Relaxed structures from a DFT study of interstitial Au in LiNbO3 (R3c)

They can include metastable forms and reference structures, such as a clean host or a free molecule. Learned potentials proposed many of the starting structures, and made any amorphous part.

A periodic cell (AuLi16Nb16O48, charge +3), relaxed in r2SCAN with forces of up to 0.27 eV/Å left:
81
Lattice="-5.1376 -8.8986 0 -10.2753 0 0 -5.1376 -2.9662 -9.2559" pbc="T T T"
Li -10.255 -3.019 -8.871
Nb -17.995 -10.455 -8.573
Nb -12.861 -10.429 -8.572
Nb -15.429 -5.981 -8.586
Nb -10.293 -5.956 -8.525
O -6.697 -2.896 -7.781
O -14.548 -10.613 -7.662
O -9.376 -10.607 -7.699
O -17.283 -8.909 -7.677
O -12.215 -8.925 -7.663
O -14.43 -7.36 -7.681
O -6.805 -6.203 -7.692
O -11.974 -6.148 -7.652
O -14.716 -4.45 -7.725
O -9.299 -7.306 -7.593
O -9.591 -4.424 -7.633
O -11.857 -2.909 -7.632
Li -7.669 -4.497 -7.161
Li -10.33 -8.937 -7.096
Li -12.865 -4.517 -6.994
Li -15.404 -8.94 -6.935
Nb -7.698 -7.556 -6.307
Nb -12.959 -7.439 -6.288
Nb -5.122 -3.044 -6.312
Nb -10.336 -2.935 -6.251
O -6.199 -4.386 -5.543
O -10.998 -10.394 -5.439
O -8.675 -8.895 -5.37
O -16.334 -7.616 -5.353
O -11.188 -7.649 -5.42
O -11.178 -4.41 -5.362
O -13.753 -3.258 -5.357
O -8.609 -3.113 -5.381
O -16.134 -10.344 -5.334
O -13.892 -8.781 -5.332
O -8.385 -5.979 -5.292
O -13.531 -5.916 -5.317
Li -12.895 -10.354 -4.676
Li -10.288 -6.051 -4.679
Li -15.438 -5.979 -4.733
Li -12.864 -1.566 -4.611
Nb -10.369 -8.895 -4.176
Nb -7.9 -4.47 -4.18
Nb -12.643 -4.508 -3.991
Nb -15.496 -8.895 -3.887
O -7.223 -2.697 -3.225
O -6.917 -9.13 -3.06
O -11.771 -5.92 -3.084
O -6.369 -5.181 -3.054
O -9.358 -4.731 -3.056
O -12.115 -2.915 -3.093
O -11.887 -9.083 -3.009
O -9.599 -7.551 -3.034
O -14.84 -7.314 -3.047
Au -5.38 -3.366 -3.003
O -4.344 -1.574 -3.021
O -9.354 -1.319 -2.985
O -3.886 -4.651 -2.778
Li -12.88 -7.46 -2.396
Li -10.255 -2.996 -2.299
Li -7.817 -7.631 -2.209
Li -10.33 -9.064 -1.658
Nb -10.275 -6.027 -1.597
Nb -2.592 -1.609 -1.613
Nb -7.769 -1.495 -1.59
Nb -5.097 -6.013 -1.499
O -8.513 -8.944 -0.78
O -6.187 -7.379 -0.804
O -8.57 -6.19 -0.787
O -8.705 -2.915 -0.767
O -13.577 -8.838 -0.744
O -11.191 -7.463 -0.724
O -13.667 -6.17 -0.699
O -10.95 -4.492 -0.743
O -11.195 -1.746 -0.732
O -6.083 -1.623 -0.666
O -3.535 -2.894 -0.636
O -5.797 -4.547 -0.531
Li -12.828 -4.489 -0.033
Li -7.711 -4.511 -0.028
Li -0.056 -0.071 -0.041

A periodic cell (AuLi16Nb16O48, charge +1), relaxed in r2SCAN with forces of up to 0.28 eV/Å left:
81
Lattice="-5.1376 -8.8986 0 -10.2753 0 0 -5.1376 -2.9662 -9.2559" pbc="T T T"
Li -15.397 -3.003 -9.254
Li -17.996 -7.483 -9.24
Li -10.278 -3.037 -8.838
Nb -17.975 -10.441 -8.569
Nb -12.859 -10.447 -8.556
Nb -15.42 -5.951 -8.588
Nb -10.28 -5.976 -8.578
O -9.381 -10.635 -7.716
O -17.291 -8.889 -7.705
O -12.181 -8.905 -7.694
O -14.45 -7.356 -7.694
O -9.29 -7.325 -7.676
O -11.979 -6.155 -7.736
O -6.805 -6.159 -7.673
O -14.736 -4.441 -7.682
O -6.722 -2.906 -7.681
O -14.524 -10.634 -7.628
O -9.63 -4.45 -7.617
O -11.847 -2.879 -7.644
Li -10.267 -8.958 -7.134
Li -12.84 -4.49 -6.97
Li -7.729 -4.487 -6.956
Li -15.434 -8.979 -6.931
Nb -12.936 -7.439 -6.324
Nb -7.68 -7.443 -6.286
Nb -5.137 -3.029 -6.257
Nb -10.279 -3.01 -6.176
O -13.685 -3.176 -5.462
O -10.994 -10.347 -5.443
O -13.835 -8.813 -5.369
O -8.704 -8.838 -5.44
O -16.313 -7.656 -5.358
O -11.182 -7.54 -5.439
O -13.522 -5.903 -5.421
O -8.4 -5.942 -5.359
O -6.141 -4.4 -5.384
O -16.118 -10.373 -5.343
O -11.281 -4.399 -5.322
O -8.606 -3.203 -5.338
Li -15.401 -6.029 -4.666
Li -7.701 -10.352 -4.645
Li -10.283 -5.933 -4.614
Li -7.732 -1.545 -4.62
Nb -10.34 -8.796 -4.204
Nb -12.813 -4.462 -3.958
Nb -15.409 -8.958 -3.907
Nb -7.724 -4.556 -3.939
O -4.258 -5.047 -3.173
O -11.869 -9.153 -3.053
O -9.662 -7.398 -3.065
Au -4.815 -3.065 -3.054
O -7.135 -2.969 -3.055
O -6.799 -9.115 -3.027
O -14.719 -7.495 -2.979
O -6.745 -5.887 -3.013
O -11.88 -5.827 -3.022
O -9.403 -4.706 -3.048
O -12.109 -2.937 -3.031
O -9.259 -1.418 -3.044
O -4.106 -1.117 -3.035
Li -12.855 -7.457 -2.332
Li -7.736 -7.484 -2.336
Li -10.237 -3.011 -2.347
Li -10.277 -8.939 -1.664
Nb -5.168 -6.033 -1.569
Nb -10.289 -5.949 -1.609
Nb -7.703 -1.536 -1.613
Nb -2.553 -1.545 -1.606
O -11.213 -7.422 -0.76
O -13.52 -8.896 -0.745
O -8.49 -8.905 -0.727
O -6.163 -7.403 -0.728
O -13.738 -6.172 -0.728
O -8.622 -6.167 -0.727
O -5.819 -4.498 -0.673
O -10.983 -4.428 -0.733
O -8.695 -2.902 -0.732
O -11.154 -1.674 -0.72
O -6.002 -1.584 -0.705
O -3.471 -2.867 -0.615
Li -7.698 -4.509 -0.03

A periodic cell (AuLi16Nb16O48, charge +2, atomic moments summing to 0.9 μB), relaxed in r2SCAN with forces of up to 0.26 eV/Å left:
81
Lattice="-5.1376 -8.8986 0 -10.2753 0 0 -5.1376 -2.9662 -9.2559" pbc="T T T"
Li -15.396 -3.002 -9.255
Li -10.297 -3.04 -8.838
Nb -17.985 -10.443 -8.562
Nb -12.859 -10.437 -8.552
Nb -15.429 -5.962 -8.588
Nb -10.295 -5.969 -8.586
O -9.391 -10.638 -7.711
O -17.302 -8.89 -7.702
O -12.174 -8.907 -7.682
O -14.459 -7.374 -7.704
O -9.285 -7.31 -7.69
O -11.993 -6.161 -7.747
O -6.812 -6.158 -7.687
O -14.745 -4.447 -7.686
O -6.745 -2.914 -7.68
O -14.533 -10.635 -7.619
O -9.631 -4.452 -7.623
O -11.862 -2.883 -7.635
Li -10.26 -8.948 -7.145
Li -12.849 -4.497 -7.007
Li -7.737 -4.504 -6.952
Li -15.456 -8.979 -6.942
Nb -12.956 -7.456 -6.344
Nb -7.686 -7.46 -6.292
Nb -5.168 -3.031 -6.274
Nb -10.266 -2.995 -6.19
O -11.196 -7.518 -5.453
O -10.994 -10.351 -5.418
O -13.847 -8.818 -5.368
O -8.723 -8.825 -5.426
O -16.32 -7.671 -5.359
O -13.55 -5.918 -5.428
O -8.379 -5.931 -5.363
O -6.15 -4.387 -5.372
O -13.76 -3.193 -5.382
O -16.136 -10.391 -5.332
O -11.283 -4.414 -5.338
O -8.617 -3.2 -5.317
Li -15.424 -6.025 -4.66
Li -7.732 -10.377 -4.643
Li -10.245 -5.928 -4.649
Li -7.722 -1.556 -4.613
Nb -10.385 -8.766 -4.213
Nb -12.769 -4.553 -4.017
Nb -15.409 -8.969 -3.918
Nb -7.732 -4.574 -3.938
O -4.3 -4.995 -3.171
O -11.9 -9.133 -3.059
O -9.665 -7.385 -3.066
O -9.408 -4.687 -3.051
O -7.019 -2.98 -3.066
O -9.257 -1.444 -3.063
O -6.823 -9.15 -3.036
O -14.743 -7.495 -2.989
O -11.889 -5.87 -3.025
O -6.763 -5.894 -3.01
O -12.27 -2.976 -3.037
Au -4.803 -3.029 -2.978
O -4.183 -1.105 -2.996
Li -7.75 -7.483 -2.352
Li -12.879 -7.479 -2.315
Li -10.28 -3.021 -2.346
Li -10.312 -8.923 -1.663
Nb -10.284 -5.958 -1.597
Nb -5.177 -6.042 -1.569
Nb -7.72 -1.537 -1.615
Nb -2.54 -1.481 -1.586
O -10.993 -4.425 -0.753
O -13.524 -8.9 -0.745
O -8.516 -8.892 -0.71
O -11.217 -7.416 -0.746
O -6.184 -7.418 -0.729
O -13.748 -6.186 -0.734
O -8.625 -6.164 -0.716
O -5.827 -4.51 -0.679
O -8.705 -2.908 -0.75
O -3.529 -2.864 -0.711
O -11.152 -1.678 -0.73
O -6.028 -1.582 -0.701
Li -7.702 -4.501 -0.051
Li -12.875 -4.508 -0.028

A periodic cell (AuLi16Nb16O48, charge +4, atomic moments summing to 0.9 μB), relaxed in r2SCAN with forces of up to 0.49 eV/Å left:
81
Lattice="-5.1376 -8.8986 0 -10.2753 0 0 -5.1376 -2.9662 -9.2559" pbc="T T T"
Nb -17.863 -10.367 -8.616
Nb -12.908 -10.298 -8.631
Nb -15.443 -5.995 -8.598
Nb -10.272 -5.937 -8.415
O -9.395 -10.455 -7.755
O -14.541 -10.584 -7.676
O -17.268 -8.824 -7.662
O -14.418 -7.307 -7.668
O -14.653 -4.404 -7.705
O -6.803 -2.925 -7.736
O -12.182 -8.887 -7.637
O -9.258 -7.296 -7.592
O -11.971 -6.138 -7.616
O -6.767 -6.087 -7.626
O -9.61 -4.382 -7.594
O -11.901 -2.826 -7.623
Li -10.297 -8.829 -6.974
Li -12.785 -4.482 -6.97
Li -7.774 -4.497 -6.975
Li -15.397 -8.908 -6.904
Nb -5.165 -2.9 -6.8
Nb -7.649 -7.494 -6.243
Nb -12.937 -7.409 -6.242
Nb -10.243 -2.902 -6.23
O -10.991 -10.295 -5.482
O -11.178 -7.582 -5.359
O -8.341 -5.853 -5.362
O -11.32 -4.303 -5.366
O -16.112 -10.305 -5.35
O -13.86 -8.791 -5.347
O -8.677 -8.769 -5.303
O -16.286 -7.591 -5.321
O -13.542 -5.884 -5.317
O -6.037 -4.244 -5.296
O -13.854 -3.074 -5.296
O -8.613 -3.142 -5.303
Li -10.278 -5.909 -4.84
Li -12.882 -10.36 -4.673
Li -17.947 -10.348 -4.628
Li -15.396 -5.974 -4.608
Au -5.148 -2.945 -4.067
Nb -10.338 -8.727 -3.994
Nb -7.813 -4.585 -3.962
Nb -15.411 -8.917 -3.898
Nb -12.707 -4.492 -3.945
O -11.926 -9.1 -3.046
O -6.826 -9.138 -3.032
O -14.765 -7.389 -2.986
O -9.556 -7.336 -3.024
O -11.832 -5.867 -3.016
O -6.724 -5.784 -3.008
O -4.201 -4.665 -2.996
O -9.427 -4.6 -3.015
O -12.194 -2.942 -3.01
O -6.91 -2.944 -3.046
O -9.253 -1.365 -3.018
O -4.255 -1.425 -3.044
Li -7.662 -7.475 -2.35
Li -12.897 -7.437 -2.34
Li -10.266 -2.916 -2.326
Li -5.138 -2.997 -1.724
Nb -10.282 -5.924 -1.613
Nb -5.135 -5.932 -1.568
Nb -7.686 -1.477 -1.585
Nb -2.578 -1.502 -1.582
O -8.416 -8.838 -0.78
O -8.699 -2.853 -0.76
O -13.486 -8.834 -0.725
O -11.222 -7.322 -0.705
O -6.161 -7.304 -0.725
O -13.714 -6.125 -0.742
O -8.601 -6.071 -0.71
O -10.981 -4.411 -0.7
O -11.177 -1.69 -0.723
Li -15.405 -8.905 -0.603
O -5.791 -4.412 -0.635
O -3.579 -2.83 -0.649
O -6.044 -1.7 -0.649
Li -7.675 -4.384 -0.01
Li -2.631 -4.45 -0.017
Li -5.098 -0.07 -0.013

A periodic cell (AuLi16Nb16O48, charge +5), relaxed in r2SCAN:
81
Lattice="-5.1376 -8.8986 0 -10.2753 0 0 -5.1376 -2.9662 -9.2559" pbc="T T T"
Nb -17.872 -10.361 -8.623
Nb -12.914 -10.294 -8.623
Nb -15.454 -6.041 -8.625
Nb -10.272 -5.929 -8.426
O -14.55 -10.573 -7.674
O -9.415 -10.439 -7.73
O -17.282 -8.813 -7.672
O -14.408 -7.318 -7.668
O -14.61 -4.424 -7.734
O -6.804 -2.935 -7.732
O -12.165 -8.921 -7.606
O -9.244 -7.279 -7.596
O -11.958 -6.163 -7.602
O -6.745 -6.074 -7.607
O -9.627 -4.367 -7.594
O -11.923 -2.803 -7.604
Li -10.286 -8.795 -7.003
Li -12.744 -4.495 -7.003
Li -7.792 -4.511 -6.991
Li -15.412 -8.902 -6.899
Nb -5.139 -2.969 -6.865
Nb -7.655 -7.503 -6.242
Nb -12.948 -7.416 -6.239
Nb -10.228 -2.875 -6.239
O -11.173 -7.646 -5.359
O -8.341 -5.849 -5.363
O -11.317 -4.305 -5.368
O -10.963 -10.463 -5.301
O -16.109 -10.301 -5.34
O -13.859 -8.801 -5.344
O -8.691 -8.772 -5.301
O -16.287 -7.601 -5.332
O -13.529 -5.895 -5.293
O -6.009 -4.261 -5.303
O -13.855 -3.078 -5.3
O -8.615 -3.141 -5.296
Li -10.279 -5.932 -4.875
Li -12.904 -10.372 -4.626
Li -17.943 -10.332 -4.627
Li -15.392 -5.992 -4.624
Au -5.14 -2.968 -4.083
Nb -10.33 -8.722 -3.96
Nb -7.837 -4.586 -3.956
Nb -12.662 -4.488 -3.96
Nb -15.411 -8.899 -3.899
O -4.28 -4.489 -3.06
O -6.88 -2.956 -3.054
O -4.26 -1.464 -3.053
O -11.917 -9.085 -3.018
O -6.818 -9.138 -3.026
O -14.775 -7.334 -3.019
O -9.544 -7.324 -3.008
O -11.849 -5.869 -3.004
O -6.736 -5.782 -3.009
O -9.441 -4.6 -3.01
O -12.182 -2.944 -3.008
O -9.24 -1.34 -3.017
Li -7.659 -7.482 -2.348
Li -12.923 -7.425 -2.342
Li -10.249 -2.898 -2.34
Li -5.146 -2.964 -1.728
Nb -10.277 -5.936 -1.606
Nb -5.169 -5.921 -1.578
Nb -7.686 -1.464 -1.577
Nb -2.567 -1.509 -1.576
O -8.402 -8.836 -0.78
O -13.733 -6.112 -0.773
O -8.698 -2.857 -0.776
Li -15.414 -8.902 -0.651
O -13.502 -8.826 -0.716
O -11.224 -7.318 -0.694
O -6.157 -7.286 -0.717
O -8.606 -6.063 -0.691
O -10.998 -4.416 -0.7
O -11.169 -1.691 -0.716
O -5.791 -4.4 -0.637
O -3.577 -2.821 -0.642
O -6.053 -1.687 -0.634
Li -2.659 -4.458 -0.028
Li -7.669 -4.367 -0.018
Li -5.089 -0.07 -0.02

A periodic cell (AuLi16Nb16O48, charge +3), relaxed in r2SCAN with forces of up to 0.29 eV/Å left:
81
Lattice="-5.1376 -8.8986 0 -10.2753 0 0 -5.1376 -2.9662 -9.2559" pbc="T T T"
Li -10.304 -2.979 -9.177
Li -5.165 -2.97 -8.807
Nb -18.015 -10.431 -8.555
Nb -10.285 -5.969 -8.571
Nb -12.842 -10.421 -8.539
Nb -15.424 -5.916 -8.484
O -14.519 -10.623 -7.68
O -17.304 -8.886 -7.725
O -12.168 -8.865 -7.69
O -9.32 -7.375 -7.697
O -14.448 -7.313 -7.703
O -11.975 -6.155 -7.707
O -6.844 -6.174 -7.729
O -9.602 -4.449 -7.681
O -11.859 -2.89 -7.71
O -9.387 -10.619 -7.61
O -14.711 -4.427 -7.596
O -6.719 -2.836 -7.593
Li -15.418 -8.959 -7.144
Li -10.317 -8.973 -7.003
Li -12.812 -4.477 -6.965
Li -7.703 -4.483 -6.971
Nb -12.81 -7.458 -6.279
Nb -7.803 -7.464 -6.343
Nb -10.279 -3.027 -6.254
Nb -5.127 -2.996 -6.146
O -8.371 -5.931 -5.45
O -16.139 -10.372 -5.405
O -13.838 -8.833 -5.399
O -8.714 -8.837 -5.352
O -16.333 -7.586 -5.429
O -11.173 -7.635 -5.364
O -13.533 -5.931 -5.361
O -11.287 -4.385 -5.389
O -6.117 -4.412 -5.368
O -11.016 -10.37 -5.309
O -13.743 -3.167 -5.283
O -8.626 -3.213 -5.342
Li -10.249 -5.952 -4.696
Li -7.765 -1.549 -4.693
Li -15.419 -5.947 -4.627
Li -12.815 -1.565 -4.586
Nb -15.496 -8.826 -4.203
Nb -10.238 -8.983 -3.984
Nb -12.851 -4.581 -3.975
Nb -7.652 -4.525 -3.971
O -9.288 -4.979 -3.178
O -11.993 -9.098 -3.065
O -11.84 -5.874 -3.062
O -6.652 -5.886 -3.072
O -12.121 -2.939 -3.089
O -9.372 -1.376 -3.063
O -6.748 -9.154 -3.012
O -14.77 -7.493 -3.029
O -9.589 -7.495 -2.992
O -4.219 -4.709 -3.036
O -7.087 -2.962 -3.019
O -4.146 -1.419 -3.046
Li -7.662 -7.452 -2.37
Li -12.893 -7.398 -2.35
Li -5.109 -3.057 -2.338
Au -10.288 -2.97 -2.226
Nb -10.235 -6.117 -1.662
Nb -7.594 -1.403 -1.709
Li -15.446 -8.912 -1.639
Nb -5.162 -5.958 -1.612
Nb -2.637 -1.437 -1.552
O -10.968 -4.364 -0.897
O -8.791 -2.864 -0.855
O -13.752 -6.188 -0.752
O -3.581 -2.882 -0.754
O -13.654 -8.923 -0.734
O -8.49 -8.828 -0.737
O -11.296 -7.359 -0.744
O -6.108 -7.404 -0.74
O -8.612 -6.133 -0.713
O -5.842 -4.426 -0.749
O -6.049 -1.681 -0.714
O -1.029 -1.432 -0.491
Li -12.855 -4.502 -0.129
Li -7.735 -4.474 -0.061

A periodic cell (AuLi16Nb16O48, charge +3, atomic moments summing to 1.9 μB), relaxed in r2SCAN with forces of up to 0.20 eV/Å left:
81
Lattice="-5.1376 -8.8986 0 -10.2753 0 0 -5.1376 -2.9662 -9.2559" pbc="T T T"
Li -10.276 -2.996 -9.175
Li -5.144 -3.019 -8.841
Nb -10.287 -5.975 -8.564
Nb -18.008 -10.426 -8.542
Nb -12.828 -10.424 -8.546
Nb -15.417 -5.965 -8.483
O -14.506 -10.636 -7.693
O -17.317 -8.887 -7.703
O -12.145 -8.877 -7.695
O -9.304 -7.358 -7.686
O -14.438 -7.347 -7.682
O -11.971 -6.156 -7.702
O -6.847 -6.138 -7.713
O -9.602 -4.449 -7.674
O -11.868 -2.894 -7.697
O -9.396 -10.624 -7.62
O -14.745 -4.439 -7.621
O -6.708 -2.885 -7.646
Li -15.423 -8.979 -7.13
Li -10.289 -8.961 -7.003
Li -12.842 -4.478 -6.97
Li -7.711 -4.473 -6.964
Nb -12.821 -7.458 -6.29
Nb -7.79 -7.439 -6.302
Nb -10.283 -3.042 -6.256
Nb -5.145 -2.977 -6.167
O -16.133 -10.369 -5.418
O -13.826 -8.835 -5.423
O -8.708 -8.821 -5.36
O -16.318 -7.571 -5.438
O -11.17 -7.625 -5.357
O -13.546 -5.941 -5.376
O -8.401 -5.924 -5.378
O -11.295 -4.384 -5.373
O -6.148 -4.388 -5.35
O -11.007 -10.352 -5.318
O -13.764 -3.191 -5.323
O -8.633 -3.197 -5.341
Li -7.765 -1.524 -4.655
Li -5.154 -5.95 -4.632
Li -10.267 -5.935 -4.645
Li -12.833 -1.565 -4.645
Nb -15.479 -8.848 -4.198
Nb -10.281 -8.91 -3.985
Nb -12.878 -4.589 -3.976
Nb -7.641 -4.493 -3.965
O -6.749 -9.154 -3.051
O -9.386 -4.752 -3.109
O -4.266 -4.723 -3.061
O -12.236 -2.955 -3.11
O -4.16 -1.391 -3.052
O -9.276 -1.283 -3.087
O -11.947 -9.087 -3.027
O -14.798 -7.457 -3.041
O -9.578 -7.403 -3.047
O -11.855 -5.867 -3.037
O -6.731 -5.864 -3.038
O -7.065 -2.946 -3.025
Li -7.672 -7.459 -2.361
Li -12.904 -7.418 -2.349
Li -5.136 -3.057 -2.346
Au -10.274 -2.997 -2.26
Li -15.426 -8.901 -1.668
Nb -2.705 -1.48 -1.656
Nb -10.267 -6.103 -1.615
Nb -5.149 -5.964 -1.61
Nb -7.614 -1.437 -1.646
O -6.092 -7.422 -0.752
O -3.571 -2.894 -0.752
O -11.161 -1.601 -0.756
O -13.647 -8.906 -0.735
O -8.419 -8.875 -0.734
O -11.286 -7.39 -0.728
O -13.75 -6.182 -0.744
O -8.6 -6.17 -0.73
O -10.966 -4.465 -0.748
O -5.83 -4.428 -0.744
O -8.685 -2.868 -0.744
O -6.015 -1.671 -0.716
Li -12.857 -4.506 -0.07
Li -7.713 -4.495 -0.06

A periodic cell (AuLi16Nb16O48, charge +2, atomic moments summing to 0.9 μB), relaxed in r2SCAN with forces of up to 0.29 eV/Å left:
81
Lattice="-5.1376 -8.8986 0 -10.2753 0 0 -5.1376 -2.9662 -9.2559" pbc="T T T"
Li -10.294 -11.791 -9.255
Nb -17.897 -10.308 -8.831
Nb -10.35 -5.762 -8.663
Nb -12.97 -10.46 -8.631
Nb -15.398 -5.845 -8.559
O -9.057 -7.086 -7.803
O -14.63 -10.54 -7.723
O -9.353 -10.513 -7.717
O -17.367 -8.86 -7.667
O -14.418 -7.239 -7.698
O -11.929 -6.11 -7.666
O -14.706 -4.314 -7.689
O -9.652 -4.313 -7.695
O -6.739 -2.81 -7.704
O -11.946 -2.733 -7.69
O -12.425 -8.929 -7.595
Au -10.406 -8.605 -7.565
O -6.748 -6.046 -7.631
Li -15.432 -8.837 -7.019
Li -12.85 -4.375 -6.976
Li -7.736 -4.424 -6.967
Li -18.071 -10.292 -6.311
Nb -5.188 -2.912 -6.262
Nb -12.956 -7.33 -6.213
Nb -7.688 -7.338 -6.229
Nb -10.325 -2.9 -6.248
O -16.241 -10.274 -5.38
O -13.902 -8.731 -5.356
O -16.291 -7.517 -5.371
O -11.245 -7.524 -5.363
O -13.608 -5.781 -5.374
O -8.433 -5.826 -5.38
O -11.332 -4.272 -5.409
O -6.171 -4.283 -5.386
O -8.655 -3.076 -5.374
O -13.742 -2.985 -5.389
O -10.995 -10.321 -5.33
O -8.594 -8.785 -5.325
Li -12.881 -10.298 -4.678
Li -10.325 -5.868 -4.69
Li -5.175 -5.854 -4.638
Li -2.594 -1.403 -4.243
Nb -10.288 -8.841 -3.967
Nb -12.89 -4.368 -3.953
Nb -7.715 -4.377 -3.972
Nb -15.46 -8.824 -3.943
O -11.969 -9.035 -3.082
O -14.774 -7.302 -3.059
O -9.628 -7.286 -3.11
O -6.758 -5.753 -3.072
O -11.898 -5.722 -3.083
O -9.42 -4.556 -3.083
O -4.294 -4.564 -3.097
O -7.046 -2.861 -3.068
O -9.315 -1.316 -3.089
O -6.835 -9.027 -3.018
O -12.193 -2.838 -3.035
O -4.166 -1.283 -3.038
Li -12.854 -7.351 -2.504
Li -7.759 -7.361 -2.374
Li -5.147 -2.897 -2.399
Li -10.3 -2.894 -2.337
Nb -5.21 -5.872 -1.655
Nb -10.261 -5.799 -1.708
Nb -7.774 -1.426 -1.696
Nb -2.577 -1.456 -1.595
O -13.592 -8.788 -0.802
O -8.485 -8.815 -0.758
O -11.278 -7.262 -0.848
O -8.644 -6.081 -0.768
O -13.769 -6.019 -0.798
O -5.885 -4.324 -0.771
O -8.721 -2.794 -0.785
O -3.609 -2.801 -0.785
O -6.189 -7.229 -0.749
O -10.972 -4.342 -0.738
O -11.189 -1.599 -0.708
O -6.077 -1.582 -0.746
Li -10.329 -8.837 -0.059
Li -7.796 -4.421 -0.112
Li -2.584 -4.359 -0.04

A periodic cell (AuLi16Nb16O48, charge +2, atomic moments summing to 0.9 μB), relaxed in r2SCAN with forces of up to 0.27 eV/Å left:
81
Lattice="-5.1376 -8.8986 0 -10.2753 0 0 -5.1376 -2.9662 -9.2559" pbc="T T T"
Li -12.789 -7.407 -9.251
Li -5.093 -2.965 -8.849
Nb -17.955 -10.384 -8.577
Nb -12.776 -10.371 -8.57
Nb -15.349 -5.911 -8.568
Nb -10.235 -5.933 -8.586
O -14.449 -10.563 -7.713
O -17.258 -8.856 -7.707
O -12.1 -8.83 -7.708
O -14.375 -7.269 -7.679
O -9.251 -7.297 -7.697
O -11.904 -6.103 -7.692
O -6.784 -6.107 -7.714
O -9.52 -4.392 -7.699
O -11.789 -2.84 -7.733
O -6.655 -2.842 -7.651
O -9.329 -10.571 -7.645
O -14.699 -4.395 -7.63
Li -15.36 -8.902 -7.126
Li -10.231 -8.913 -7.008
Li -12.797 -4.419 -6.993
Li -7.644 -4.447 -6.965
Nb -12.785 -7.376 -6.269
Nb -7.668 -7.366 -6.325
Nb -10.201 -3.032 -6.317
Nb -5.133 -2.96 -6.204
O -16.084 -10.338 -5.451
O -10.928 -10.312 -5.382
O -13.765 -8.793 -5.42
O -8.643 -8.781 -5.387
O -16.263 -7.573 -5.429
O -11.12 -7.579 -5.367
O -13.467 -5.859 -5.354
O -8.364 -5.889 -5.389
O -11.242 -4.307 -5.399
O -8.571 -3.156 -5.354
O -13.691 -3.081 -5.373
O -6.094 -4.349 -5.341
Li -17.932 -10.365 -4.671
Li -7.643 -1.497 -4.651
Li -15.361 -5.957 -4.633
Li -10.242 -5.881 -4.639
Nb -15.417 -8.976 -4.192
Nb -10.112 -8.887 -4.022
Nb -12.861 -4.306 -3.989
Nb -7.647 -4.48 -3.93
O -11.872 -9.372 -3.139
O -6.694 -9.052 -3.053
O -14.737 -7.401 -3.099
O -9.588 -7.351 -3.051
O -9.349 -4.649 -3.06
O -4.214 -4.626 -3.058
O -12.106 -2.822 -3.083
O -4.064 -1.337 -3.062
O -6.678 -5.858 -3.049
O -11.776 -5.547 -3.002
O -7.012 -2.993 -2.992
O -9.28 -1.279 -3.025
Au -12.595 -7.458 -2.75
Li -10.231 -2.958 -2.397
Li -7.657 -7.445 -2.345
Li -5.116 -2.935 -2.323
Li -15.351 -8.886 -1.666
Nb -10.159 -5.854 -1.599
Nb -5.11 -5.902 -1.622
Nb -7.688 -1.517 -1.597
Nb -2.527 -1.472 -1.617
O -8.33 -8.811 -0.771
O -6.012 -7.372 -0.755
O -11.215 -7.297 -0.806
O -3.514 -2.835 -0.751
O -13.742 -6.086 -0.696
O -8.508 -6.086 -0.732
O -10.915 -4.371 -0.715
O -5.791 -4.382 -0.741
O -8.674 -2.896 -0.749
O -6.004 -1.653 -0.73
O -11.088 -1.564 -0.74
O -13.631 -8.943 -0.647
Li -10.221 -8.881 -0.063
Li -12.793 -4.452 -0.048

A periodic cell (AuLi16Nb16O48, charge +1), relaxed in r2SCAN with forces of up to 0.27 eV/Å left:
81
Lattice="-5.1376 -8.8986 0 -10.2753 0 0 -5.1376 -2.9662 -9.2559" pbc="T T T"
Li -15.423 -3.003 -9.254
Li -10.294 -3.034 -8.84
Nb -17.982 -10.441 -8.561
Nb -12.865 -10.442 -8.56
Nb -15.425 -5.96 -8.581
Nb -10.29 -5.973 -8.586
O -9.382 -10.643 -7.695
O -17.291 -8.893 -7.7
O -12.189 -8.901 -7.695
O -14.455 -7.358 -7.687
O -9.298 -7.329 -7.69
O -11.981 -6.158 -7.728
O -6.829 -6.165 -7.691
O -14.749 -4.444 -7.678
O -6.727 -2.903 -7.693
O -14.532 -10.631 -7.633
O -9.627 -4.451 -7.636
O -11.858 -2.886 -7.639
Li -10.282 -8.957 -7.127
Li -12.847 -4.503 -6.976
Li -7.729 -4.484 -6.979
Li -15.436 -8.971 -6.928
Nb -12.925 -7.45 -6.312
Nb -7.688 -7.451 -6.297
Nb -10.281 -3.008 -6.184
Nb -5.148 -3.036 -6.248
O -11.023 -10.343 -5.467
O -13.84 -8.812 -5.362
O -8.706 -8.848 -5.449
O -16.322 -7.649 -5.369
O -11.182 -7.564 -5.428
O -8.423 -5.955 -5.358
O -13.534 -5.909 -5.418
O -6.165 -4.437 -5.427
O -13.71 -3.19 -5.424
O -8.606 -3.21 -5.362
O -16.118 -10.376 -5.333
O -11.263 -4.412 -5.336
Li -15.381 -6.028 -4.64
Li -10.28 -5.957 -4.622
Li -7.761 -1.545 -4.616
Li -2.57 -1.486 -4.62
Nb -10.319 -8.839 -4.189
Nb -7.733 -4.58 -3.965
Nb -12.792 -4.496 -3.972
Nb -15.429 -8.941 -3.907
O -9.659 -7.43 -3.055
O -4.177 -4.973 -3.103
O -9.405 -4.73 -3.058
Au -5.098 -3.053 -3.125
O -7.267 -2.939 -3.072
O -4.072 -1.16 -3.059
O -11.871 -9.163 -3.042
O -6.813 -9.1 -3.018
O -14.728 -7.454 -3.009
O -11.855 -5.86 -3.04
O -6.727 -5.883 -3.027
O -12.189 -2.943 -3.042
O -9.307 -1.392 -3.018
Li -12.859 -7.464 -2.355
Li -7.734 -7.476 -2.33
Li -10.258 -3.014 -2.345
Li -10.286 -8.953 -1.663
Nb -10.292 -5.962 -1.615
Nb -5.16 -6.018 -1.568
Nb -7.731 -1.513 -1.595
Nb -2.568 -1.536 -1.601
O -11.222 -7.426 -0.752
O -13.557 -8.876 -0.744
O -8.509 -8.905 -0.726
O -6.164 -7.393 -0.73
O -13.744 -6.171 -0.711
O -8.62 -6.173 -0.736
O -5.84 -4.491 -0.684
O -10.983 -4.437 -0.741
O -8.706 -2.897 -0.722
O -3.523 -2.876 -0.679
O -11.168 -1.692 -0.725
O -6.034 -1.569 -0.687
Li -12.867 -4.497 -0.011
Li -7.714 -4.509 -0.028
